DFT results

MACE-MPA-0 (machine-learned potential) predicts that In$_2$ScKBr$_6$ (R3) (ordered R3 structure with 70% unlike-atom pairs) has an E$_{form}$ of -1.47 eV/atom.

MACE-MPA-0 (machine-learned potential) predicts that YbSb₂O₄I (P4/mmm) has an elastic tensor component C$_{44}$ of 5.70 GPa, a Poisson's ratio ν$_H$ in the Hill approximation of 0.359, a speed of sound (longitudinal, polycrystalline) of 3.391 km/s, a polycrystalline shear wave velocity of 1.590 km/s and an elastic-constant Debye temperature T$_D$ of 205.4 K.

MACE-MPA-0 (machine-learned potential) predicts that Al$_4$Cu$_3$Ir (P4/mmm) has a cell volume per atom of 13.3 Å^3/atom.

DFT (r2SCAN) gives MgAg2Zn6 (C2/m) a cell volume per atom of 15.6 Å^3/atom.

When NbO2 (I41/a) is measured, the volume is 11.71 Å³/atom (diffraction). SOGGA11 gives niobium dioxide (Pa$\bar{3}$) a cell volume per atom of 10.6 Å^3/atom.

DFT (PBEsol) gives tetragonal perovskite strontium hafnate (-0.75% uniaxial deformation along [110]) an energy relative to the unstrained structure of 0.735 meV per atom and a uniaxial stress σ (positive in tension) of -2.118 GPa.

r2SCAN-L gives AlAg$_3$Co$_4$ (Cm) (FM state) a DOS near E$_F$ (about ±0.2 eV) of 0.699 states/eV per atom, a spin polarisation near the Fermi level of -53.60 % and a max. atomic spin moment m$_s$ of 1.766 Bohr magnetons.

DFT (r2SCAN) gives Cs$_2$PoI$_6$ (Fm$\bar{3}$m) an average high-frequency dielectric constant of 4.491, a long-wavelength index of refraction (isotropic average) of 2.119 and a birefringence Δn (n$_e$ − n$_o$) of 0.000.

DFT (r2SCAN) gives NiAu$_5$Sb (P4/mmm) (in the Au$_5$NiAs lattice) an incompressibility of 158 GPa.

In the lab, RuTa (P4/mmm) shows a volume of 15.79 Å³/atom (diffraction). DFT (LDA) predicts that tetragonal RuTa has a cell volume per atom of 15.1 Å^3/atom.

DFT (LDA) gives AlBN$_2$ (P3m1) a direction-averaged hole mass m$_h$ (harmonic mean) of 0.882 m₀, a polycrystalline shear modulus in the Voigt-Reuss-Hill approximation of 159.2 GPa, a Young's modulus E in the Hill approximation of 396.0 GPa, an elastic tensor component C$_{11}$ of 468.4 GPa and an elastic tensor component C$_{12}$ of 154.4 GPa.

DFT (r2SCAN) gives VCaRbI$_2$Cl$_4$ (C2) (treated as non-magnetic) a calculated energy gap of 0.00 eV.

DFT (r2SCAN) gives Co$_6$FePd (Cmmm) a calculated energy gap of 0.00 eV.

AM05 gives Ni$_3$Co$_2$ (C2/m) (remark: doubtful: it includes the strain energy of another functional's geometry) an E$_{form}$ of 0.00 eV/atom.

optB88-vdW predicts that IrOs$_2$ (C2/m) has a DOS near E$_F$ (about ±0.2 eV) of 0.787 states/eV per atom.

hybrid DFT (HSE06) gives AgBa$_4$P (P2/m) a calculated energy gap of 0.00 eV.

DFT (LDA) gives LiClF$_6$ (R$\bar{3}$) (remark: doubtful: it relaxed to a cell whose proportions differ from the given one's by over 8%) an E$_{form}$ of -1.35 eV/atom.

DFT (PBEsol) gives Pt$_3$Co$_3$MoTi (P$\bar{4}$m2) a DOS near E$_F$ (about ±0.2 eV) of 0.952 states/eV per atom, a spin polarisation near the Fermi level of -41.53 % and a max. atomic spin moment m$_s$ of 1.363 Bohr magnetons.

DFT (r2SCAN) predicts that CdPb$_4$S$_2$Te$_3$ (Cm) has a lattice parameter a of 14.98 Å, a length of lattice vector b of 4.341 Å, a unit-cell parameter c of 10.64 Å, a calculated density of 7.490 g/cc, a nearest-neighbor distance averaged over all atoms of 2.896 Å and a ∠(a, c) of the conventional cell of 117.2 deg.

HSE06+BSE gives ilmenite-type calcium tin oxide (under biaxial strain of -4.5% in the (0001) plane) a 589 nm refractive index with excitonic contributions included of 1.978.

Experimentally, MnAlGe (Cu2Sb type, P4/nmm) has a saturation moment per atom of 0.567 μB. hybrid DFT (HSE06) gives MnAlGe (Pmmn) (spins up-down-up-down) a magnetic moment of 0.00 Bohr magnetons per atom.

DFT (r2SCAN) predicts that Al$_7$Cu$_2$Pt$_5$ (Cmmm) (under biaxial strain of -1.6% in the (001) plane) has a distance from Cu to its farthest first-shell neighbor of 2.851 Å and a (001) out-of-plane strain of 2.212 %.

HSE06+D3 gives C$_6$H$_{12}$N$_2$O$_4$ (P$\bar{1}$) (at a pressure of 2 GPa) a calculated minimum direct energy gap of 4.856 eV.

HSE06+D3(BJ) predicts that C$_{12}$H$_{16}$CdN$_2$Te$_8$ (C2/m) has a calculated energy gap of 0.00 eV.